Computed values

WSn3S5Se3 [Cm] by SevenNet-0 (machine-learned potential) -> lowest optical phonon at the zone centre (negative if imaginary) 35.16 cm⁻¹
Rh2MnS4 [Fd-3m, #227] by DFT-HSE06 -> calculated band gap 1.9 eV
Al4CuAg2Ir [P3m1, #156], +0.5% biaxial strain parallel to (0001) by BEEF-vdW -> calculated band gap 0.0 eV
Nb2FeS6 [Cc, #9] by mTASK -> density of states within about 0.4 eV of the Fermi level 0.197 states/eV per atom, spin polarisation near the Fermi level 50.16 %, largest spin moment on one atom 2.191 μB
BiAgNa2S4 [I-4, #82] by B1WC -> calculated smallest direct gap 1.612 eV
NiCo3Nb2Si6 [R3m, #160] by DFT-PBEsol -> calculated band gap 0.0 eV
Sn2Cd2La3 [Immm, #71] by DFT-r2SCAN -> formation energy -0.7 eV/atom
C6Al2Cl10N2Te4 [P-1, #2] by PET-MAD-S 1.6+D3(BJ) (machine-learned potential) -> lowest optical phonon at the zone centre (negative if imaginary) 18.85 cm⁻¹
PdRuMn6 [Pm-3, #200] by DFT (LDA) (remark: not the ground state) -> calculated band gap 0.0 eV
Al3FeZr2 [P6_3/mmc, #194] by optB86b-vdW (remark: not the ground state; doubtful) -> largest spin moment on one atom 0.457 μB
Ba2In7Sn [P-4m2], -1.5% uniaxial strain along [110], other dimensions held by v2-sregTM (remark: doubtful) -> density of states within about 0.2 eV of the Fermi level 0.284 states/eV per atom
Al2In3P3As2 [R3m, #160], (0001) plane strained biaxially by -3.6%, remaining dimensions unchanged by DFT-r2SCAN -> mean electron effective mass 0.34 m_e
Ru8V [I4/mmm, #139] by GFN1-xTB (tight binding) (remark: without LO-TO splitting) -> highest zone-center phonon frequency 218 cm-1
C10H2F4O2S [P-1, #2] by HSEsol -> mean electron effective mass 1.04 m_e
Pt2Al [Pmma], -2% biaxial strain in the (100) plane by DFT-PBEsol -> volume 14 Å³/atom
Mn7Fe [I4/mmm] by DFT-r2SCAN -> calculated band gap 0.0 eV
nickel monosilicide [P2_1/c, #14] by DFT-r2SCAN -> mean distance from the Ni site to its 13 nearest neighbours 2.634 Å
Mn2Pd3 [I4/mmm], spins up-up-down by WC -> net magnetic moment 0.6 μB/atom
SnPb3S4 [Pmm2, #25], uniaxially strained by +2.4% along [010] by rev-vdW-DF2 -> calculated band gap 0.0 eV
C9H11ClN2O [P-1, #2], external pressure of 0.5 GPa by optB88-vdW (remark: doubtful) -> mean electron effective mass 5.22 m_e
C2ZnN2 [I-42d, #122], external pressure of 4 GPa by HSE06+D3 -> lattice constant a 8.675 Å, lattice constant c 7.987 Å, density 2.595 g/cm³, mean distance to the nearest neighbour 1.312 Å, shortest distance from N to its first shell of neighbours 1.154 Å, longest distance from N to its first shell of neighbours 1.154 Å; vs measured: C2ZnN2 (phase not stated) at ambient pressure: density = 1852 kg/m³ (298 K)
Ti3C2Si [P6_3/mmc, #194], sheared by +1.5% between the [11-20] and [0001] axes by CHGNet 0.3.0 (machine-learned potential) -> energy relative to the unstrained cell 0.629 meV/atom, shear stress 1.083 GPa
AgNbWO6 [P-421m] by DFT-HSE06 -> formation energy -2.0 eV/atom
LuBiO2 [R-3m], +1.5% uniaxial strain along [0001] by DFT-r2SCAN -> volume 18 Å³/atom
Pd3Pt2CoMn2 [Amm2, #38], external pressure of 20 GPa by DFT-PBEsol -> longest distance from Pd to its first shell of neighbours 2.700 Å, change in volume -8.234 %
C22H14N2 [P21/c], at 4.5 GPa by rVV10 (remark: without LO-TO splitting) -> highest zone-center phonon frequency 3424 cm-1
GaInP2 [P3m1, #156], (0001) plane strained biaxially by +1.5%, remaining dimensions unchanged by AM05 -> mean electron effective mass 0.08 m_e; vs measured: GaInP2 (alloy, F-43m): electron mass = 0.092 m_e (film, optically detected cyclotron resonance)
Zn2Ba4PNAs2 [Pm, #6] by evGW0@PBEsol -> calculated smallest direct gap 1.131 eV
SiGe3 [P3m1, #156], -1.5% biaxial strain parallel to (0001) by PET-MAD-S 1.6 (machine-learned potential) -> volume 22 Å³/atom
PdBi2BaO5 [P4/mbm, #127] by DFT-HSE06 -> density 9.152 g/cm³, mean distance to the nearest neighbour 2.201 Å, lattice constant a 6.713 Å, lattice constant c 5.973 Å, mean distance from the Bi site to its 8 nearest neighbours 2.542 Å
RuCuCe2Si2 [P-4m2, #115], (001) plane strained biaxially by +1.5%, remaining dimensions unchanged by DFT-PBEsol -> net magnetic moment 0.3 μB/atom
carbon tetraiodide [I-42m, #121] by DFT-r2SCAN -> mean electron effective mass 0.91 m_e